| Crystal | Symmetry | Case | expt. | Theory | Remark | Result |
|---|---|---|---|---|---|---|
| ordered Sc$_{0.75}$In$_{0.25}$N | Pm$\bar{3}$m, cubic | at 15 GPa | - | MACE-MPA-0 (machine-learned potential) | - | volume per atom 11 Å³ per atom |
| HfGeO4 | Cmmm | - | - | DFT (r2SCAN) | without LO-TO splitting | highest optical phonon frequency at Γ 826 cm⁻¹ |
| HfZr2TiO8 | Cmmm | -3% biaxial strain in the (001) plane | - | DFT (PBE) | without LO-TO splitting | highest optical phonon frequency at Γ 820 cm⁻¹ |
| Ce2YO3 | P-3m1 | - | - | SevenNet-0 (machine-learned potential) | - | formation energy per atom -2.9 eV/atom |
| Sn$_{2}$MnZr | Pmm2, orthorhombic | ISPIN = 1 | - | DFT (PBE) | doubtful: it includes the strain energy of another functional's geometry | energy relative to the FM-initialized state 612.3 meV per Mn atom |
| NbNaO$_{2}$S | P4/mmm, tetragonal | at 10 GPa | - | B3LYP+D3(BJ) | - | calculated band gap 2.1 eV |
| TiO$_{2}$ | P3$_{1}$21, trigonal | - | TiO2 (P42/mnm): volume 10.41 Å³/atom (diffraction) | DFT-LDA | - | volume per atom 16 Å³ per atom |
| TiPbO$_{3}$ | Pm$\bar{3}$m, cubic | in the PbHfO$_{3}$ lattice | unstrained TiPbO3 (P4mm): Debye temperature 337 K (polycrystal, calorimetric, specific heat) | PET-OMat-S (machine-learned potential) | - | longitudinal sound speed in the polycrystalline material 4.847 km s⁻¹; isotropic aggregate V$_{S}$ 2.807 km s⁻¹; Θ$_{D}$ (elastic) 381.9 K |
| InAlO$_{3}$ | R3c, rhombohedral | - | - | DFT-LDA | - | formation energy per atom -2.6 eV/atom |
| CsRbClI | P4mm | -3.6% biaxial strain in the (001) plane, other dimensions held | - | DFT (PBEsol) | - | average electron effective mass 0.37 m_e |
| rock-salt RbH | Fm-3m | +1.5% biaxial strain in the (001) plane, other dimensions held | - | vdW-DF-cx | doubtful: the differences between the cells may be largely numerical noise or rounding | average electron effective mass 0.44 m_e |
| ReO3-type WO$_{3}$ | - | biaxially strained by -1.5% in the (001) plane | - | DFT (PBEsol) | without LO-TO splitting | highest optical phonon frequency at Γ 639 cm⁻¹ |
| Zr$_{3}$CN$_{2}$ | C2/m, monoclinic | under +3.6% shear between [001] and [010] | - | MACE-MPA-0 (machine-learned potential) | - | E$_{strain}$ 8.056 meV/atom; shear stress τ 5.704 GPa |
| B1 MgS | - | - | - | GW (G0W0 from PBE) | - | calculated lowest direct band-gap energy E$_{dir}$ 5.261 eV |
| Na4Cd2CS2 | P4/mmm | on the lattice of Na4Mg2CS2 | - | DFT (PBEsol) | - | electronic density of states near the Fermi level (within about 0.2 eV) 0.382 states/eV per atom |
| Zr$_{3}$Si$_{3}$N$_{8}$ | P31c, trigonal | - | - | DFT (r2SCAN) | - | average electron effective mass 1.67 m_e |
| MoWSe$_{3}$Te | P3m1, trigonal | - | - | PET-OMat-S+D3(BJ) (machine-learned potential) | - | frequency of the lowest Γ-point optical mode (negative values denote imaginary frequencies) 25.03 cm⁻¹ |
| ordered Sn$_{0.1}$Si$_{0.4}$Ge$_{0.5}$ | I$\bar{4}$m2, tetragonal | +1% uniaxial strain parallel to [110] | - | PET-MAD-S 1.6 (machine-learned potential) | - | E$_{strain}$ 0.607 meV/atom; uniaxial stress (+ tensile, − compressive) 0.842 GPa |
| TaVGe$_{4}$ | Pmc2$_{1}$, orthorhombic | uniaxially strained by +2% along [001], zero transverse strain | - | DFT (PBEsol) | - | calculated band gap 0.0 eV |
| MoWVSi$_{6}$ | Fmm2, orthorhombic | - | - | PBE+SOC | - | electronic density of states near the Fermi level (within about 0.2 eV) 0.332 states/eV per atom |
| NiPtTi$_{2}$Si$_{4}$ | Pm, monoclinic | - | - | MS2 | - | calculated band gap 0.0 eV |
| Ga3BSb4 | R3m | - | - | SCAN | - | electronic density of states near the Fermi level (within about 0.2 eV) 0.044 states/eV per atom |
| SnCu$_{2}$Ag | F$\bar{4}$3m, cubic | - | - | PW91 | - | volume per atom 16 Å³ per atom |
| Y3Sc2GaN6 | P3m1 | - | - | PW91 | - | calculated lowest direct band-gap energy E$_{dir}$ 0.932 eV |